PZT 50/50 (Cm) by HSE → calculated band gap 3.9 eV
Ga4Al2P3Sb3 (Pmm2) by GGA-PBE → calculated band gap 0.2 eV
ordered In0.25Ga0.75Te (P3m1), under uniaxial strain of +1% in the [1-100] direction by PBE+D3(BJ) (remark: doubtful: the gap is so narrow that the bands may be crossed or inverted) → calculated band gap 0.1 eV
HfSiC2 (P3m1) by HSE → calculated band gap 1.6 eV
MgSn5O6 (Cm) by PBE0@PBE → calculated band gap 1.9 eV
Zr2HfC3 (I4/mmm) by GGA-PBE → calculated band gap 0.0 eV
Ge2TiSnO6 (P4mm) by B3LYP → calculated band gap 2.7 eV
K3TaNb2O9 (Cm), biaxially strained by +2% in the (001) plane by GGA-PBE → calculated band gap 2.1 eV
AlGaO3 (R3c), uniaxially strained by +1% along [0001], zero transverse strain by HSE06@PBE → calculated band gap 5.6 eV; vs experiment: AlGaO3 (alloy, R-3c): band gap 6.45 eV (film, XPS energy-loss onset)
FeNiB2 (Pmc21), +0.75% [001]/[010] shear strain by GGA-PBE → calculated band gap 0.0 eV
Ca3SbPO8 (R3m) by DFT-LDA → calculated band gap 3.3 eV
Cu3In2ScO6 (C2/m) by GGA-PBEsol → calculated band gap 1.0 eV
Pb2HfTiO6 (R3m) by HSEsol → calculated band gap 4.0 eV
KLiTa2O6 (R3), at 9 gigapascals by HSE06@PBE → calculated band gap 4.8 eV
In4NAs3 (Cmmm) by GGA-PBE → calculated band gap 0.0 eV
lithium ditungstate (P-1), biaxially strained by +2% in the (001) plane by GLLB-SC → calculated band gap 5.7 eV; vs experiment: unstrained Li2W2O7 (P-1): band gap 4.03 eV (powder, UV-Vis diffuse reflectance)
Re2Al (I4/mmm) by RPBE → calculated band gap 0.0 eV
Zr2Co2PSb (R3m), at 4.5 gigapascals by GW (G0W0 from PBE) → calculated band gap 1.3 eV
ZrPtS4 (C2/m), biaxially strained by +1.5% in the (100) plane by PBE+D3(BJ) → calculated band gap 0.3 eV
LaEuO3 (P3m1) by DFT-LDA → calculated band gap 0.0 eV
Ba2ZrPbO6 (P4/mmm) by HSE06@PBE → calculated band gap 1.3 eV
MgCd3Zn2Te6 (P3m1), biaxially strained by -2% in the (0001) plane by PBE0@PBE → calculated band gap 2.4 eV
RuCoNiSi6 (P3m1), at 5 gigapascals by r2SCAN+rVV10 → calculated band gap 0.0 eV
tungsten dioxide (P3221), at 9 gigapascals by MS2 → calculated band gap 0.0 eV